| Formula | experiment | Method | Volume [Å^3/atom] |
|---|---|---|---|
| monoclinic bismuth trioxide | volume 16.51 Å³/atom (diffraction) | DFT-r2SCAN | 16.6 |